First-principles data

When SiO2 in C2/c (-2.25% uniaxial strain along [100]) is calculated with non-SCC DFTB (tight binding), the volume is 14.0 Å³ per atom. Experiment gives unstrained SiO2 (P3221) a volume of 12.57 Å³/atom (diffraction).
When Br4 Co1 Cr1 in Cmmm, No. 65 (2 GPa) is calculated with PET-OMat-S (machine-learned potential), the volume is 22.9 Å³ per atom.
We ran PBEsol on Al3 As2 N1 in Imm2, No. 44 and found that its volume is 17.8 Å³ per atom.
When tungsten triselenide in Pm-3m, No. 221 is calculated with r2SCAN, the volume is 29.6 Å³ per atom.
When TiHfCN in P4/mmm (+2% biaxial strain in the (001) plane) is calculated with PBE, the volume is 11.4 Å³ per atom.
We ran EAM (force field) on B2 CoTi and found that its volume is 14.2 Å³ per atom.
When O8 Ti2 V1 W1 in Cmmm, No. 65 is calculated with r2SCAN+rVV10 (remark: not the ground state), the volume is 10.6 Å³ per atom.
We ran vdW-DF-C09 on Co2 Ni1 Pt1 Si4 in Pm, No. 6 (+1% biaxial strain parallel to (010)) and found that its volume is 12.6 Å³ per atom.
When HgZnSSe in P3m1 is calculated with Stillinger-Weber (force field), the volume is 24.0 Å³ per atom.
When Pt1 Re1 S2 Te2 in Imm2, No. 44 is calculated with PBEsol, the volume is 23.1 Å³ per atom.
We ran PET-OMat-S (machine-learned potential) on Cl1 H2 Li2 Sb1 in Pm, No. 6 (5 GPa) and found that its volume is 14.2 Å³ per atom.
When ordered Cd0.25Zn0.75O in Amm2, No. 38 (-1% biaxial strain parallel to (001)) is calculated with PBE, the volume is 13.4 Å³ per atom.